CrB-type NbB in #63, ε_[100] = +2%, uniaxial by rSCAN -> electronic DOS in a window of about ±0.2 eV centered on the Fermi energy 0.230 states/eV per atom, average v$_F$ 5.988 10⁵ m/s
MoNi$_3$Cu$_4$ in #115 by PBEsol+DMFT -> largest long-lived d-shell local moment in the paramagnetic state 0.647 Bohr magnetons, largest instantaneous d-shell magnetic moment 1.905 Bohr magnetons, quasiparticle mass renormalisation 1.481
Ga$_4$Al$_2$PSb$_5$ in #146, -4.5% biaxial strain parallel to (10-10) by DFT (r2SCAN) -> E$_{strain}$ 44.95 meV/atom, average in-plane stress (tensile positive) -5.717 GPa
cubic perovskite TlMnCl$_3$ by DFT (PBEsol) -> volume per atom 23.7 Å³/atom
Rb2ZrI3Br3 in R-3m, at 1 GPa by hybrid DFT (HSE06) -> relative volume change -8.566 %
OsO$_4$ in #121, 1 GPa by HSE06+D3 -> computed E$_g$ (direct) 4.730 eV
Cs$_2$Na$_2$HfTe$_4$ in #21 by DFT-LDA -> computed VBM–CBM gap 2.03 eV
Ti2CoAl5 in P4/mmm by TASK (remark: doubtful: the run may have ended in a false, metastable or unconverged electronic or spin state) -> net spin moment 0.19 μB/atom
BaAg$_2$ in #191 by mBEEF -> volume per atom 30.6 Å³/atom; vs experiment: BaAg2 (Imma): volume 28.16 Å³/atom (diffraction)
ScTiN2 in P4/mmm, on the lattice of ScZrN2 by TM -> electronic DOS in a window of about ±0.2 eV centered on the Fermi energy 0.342 states/eV per atom, average v$_F$ 5.613 10⁵ m/s
MgCdAgInS$_4$ in #8, +5.4% shear, axes [001] and [010] by HSEsol -> absorption edge at α = 10 μm⁻¹ 3.725 eV, reflectance R at λ = 589 nm 17.27 %, refractive index at 589 nm 2.413, extinction coefficient κ (λ = 589 nm) 0.138, refractive index at 193 nm 2.385, extinction coefficient κ (λ = 193 nm) 1.379
C$_2$As$_2$O$_6$S$_2$ in #15, 6 GPa by SevenNet-0+D3(BJ) (machine-learned potential) (remark: without LO-TO splitting) -> ω$_{max}$(Γ) 1338 1/cm
SrPd$_2$Si$_2$ in #129 by MACE-MPA-0 (machine-learned potential) -> volume per atom 18.8 Å³/atom
MgCoIrSn in #216, +1.5% biaxial strain parallel to (110) by PBEsol+SOC -> net spin moment 0.09 μB/atom
Si$_5$Ge$_6$C in #156, ε_[0001] = +0.75%, uniaxial by hybrid DFT (HSE06) -> computed VBM–CBM gap 0.00 eV
SrO in P63/mmc, +2% biaxial strain in the (11-20) plane, other dimensions held by SCAN -> median of the optical transition energies 8.666 eV
ScIn$_3$AlN$_5$ in #44, +2% biaxial strain parallel to (001) by DFT (PBEsol) -> E$_{strain}$ 4.343 meV/atom, average in-plane stress (tensile positive) 2.401 GPa
Pb$_4$CdSe$_2$Te$_3$ in #160 by MACE-MPA-0 (machine-learned potential) -> lowest Γ-point phonon frequency excluding acoustic modes (imaginary reported as negative) 26.44 1/cm
BaF$_2$ in #194, 16 GPa by TPSSh -> computed E$_g$ (direct) 7.207 eV, median of the optical transition energies 14.89 eV; vs experiment: BaF2 (Fm-3m) at ambient pressure: smallest direct gap 11.0 eV (far-UV reflectance)
NbMo$_3$SSe$_7$ in #156 by rVV10 -> volume per atom 21.3 Å³/atom
MgCdHg$_2$Se$_4$ in #25 by hybrid DFT (HSE06) -> ΔH$_f$ -0.69 eV atom⁻¹
Yb$_3$InC in #221, ε_[111] = -1.5%, uniaxial by DFT (PBEsol) (remark: doubtful: two programs disagree under PBEsol) -> electronic DOS in a window of about ±0.2 eV centered on the Fermi energy 1.501 states/eV per atom, uniaxial stress (+ tensile, − compressive) -0.802 GPa
α-CV$_2$, ε_[100] = +2%, uniaxial by DFT (r2SCAN) -> computed VBM–CBM gap 0.00 eV; vs experiment: unstrained VC0.5 (alloy, orthorhombic, Pbcn): band gap 0 eV (a metal, no gap)
MnPt5Sb in P4/mmm, on the lattice of MnCu5Sb by DFT (PBEsol) -> computed VBM–CBM gap 0.00 eV